NbCr₂O₆ [P4₂/mnm] | r2SCAN | bulk modulus B_0 238 GPa
Ta3Mo2 [R-3m], (01-15) surface | r2SCAN | vacuum work function 4.73 eV
Zn₂HgS₃ (100) surface [Imm2] | r2SCAN+rVV10 | E_vac − E_VBM 6.14 eV
InVTi₂ [Cmcm] | r2SCAN | calculated energy band gap 0.00 eV
In₂SbTe₃ (010) surface [Immm] | RPBE | surface formation energy 0.08 J m-2
CdSbP (111) surface [C2] | r2SCAN+rVV10 | surface formation energy 0.61 J m-2
Sc₃BiO₆ [R-3] | r2SCAN | bulk modulus B_0 158 GPa
InCdAgS₃ [Cm] | an optimally tuned hybrid (PBE-based, with a spin-orbit correction) | calculated E_g,dir − E_g,fund (OT hybrid functional) 0.00 eV
Ti₂MgCaO₆ [R3], Agᵢ | r2SCAN, against HSE06's band edges | donor ionization energy ΔE_D from the conduction band edge 1.11 eV | ionization energy of the deepest defect level, measured from the nearer band edge 1.91 eV
NiMg₂Sc [Cmcm] | r2SCAN | mean atomic volume 19.0 Å3/atom
MnNiY₂O₆ [P2₁/c] | r2SCAN | net magnetic moment μ 0.50 μ_B/atom; vs measured: saturation moment per atom = 0.485 μB (polycrystal, magnetisation at 5 K and 5 T)
Cu2CdSiSe3S [Pmn21] | r2SCAN | net magnetic moment μ 0.00 μ_B/atom
CuGe₆₄ [R-3m], Arᵢ | r2SCAN | binding energy for single-Ar insertion -4.70 eV | V(host + one Ar atom) − V(host) 29.4 Å^3 | total magnetic moment of the cell with one extra Ar atom relative to the pristine cell 0.00 Bohr magnetons
hexagonal Laves phase Fe₂Nb | r2SCAN | calculated energy band gap 0.00 eV
Ti₄ON (310) surface [I4₁md] | r2SCAN | surface formation energy 2.26 J m-2
Ca3GaN3 [P63/m] | HSE06 | calculated E_g^dir 2.14 eV
HfZrO [P21/c], (10-2) surface | r2SCAN | vacuum work function 3.61 eV
SnCrO₂ [R-3m] | r2SCAN | bulk modulus B_0 150 GPa
Au₂Pd₃Tb [Cmmm], V_Pd⁰ | r2SCAN with the RPA's correction | RPA-corrected palladium vacancy formation energy 1.53 eV
orthorhombic ZnSnN2 [Pna21], (010) surface | the study of adsorption in HSE06 (starting from r2SCAN+rVV10's structures) | E_ads(S) from HSE06 -0.31 eV
skutterudite Co₂Ge₃Se₃ | the study of doping limits (r2SCAN, against HSE06's band edges) | n-type Fermi-level pinning position below the conduction band edge 0.114 eV | p-type pinning energy relative to the VBM -0.71 eV
Ta3GaC [Cmcm], interstitial F | r2SCAN | binding energy for single-F insertion 1.43 eV | V(host + one F atom) − V(host) 7.7 Å^3 | total magnetic moment of the cell with one extra F atom relative to the pristine cell 0.00 Bohr magnetons
SnCaSr (210) surface [Pnma] | r2SCAN | surface formation energy 0.72 J m-2
stannite CdCu₂GeTe₄ (001) surface | RPBE (remark: relaxed again to a volume 9% larger than its try's) | RPBE E_ad(CO) -0.42 eV | RPBE E_ad(COOH) 0.56 eV | ΔE_CO* − ΔE_COOH* calculated with RPBE -0.99 eV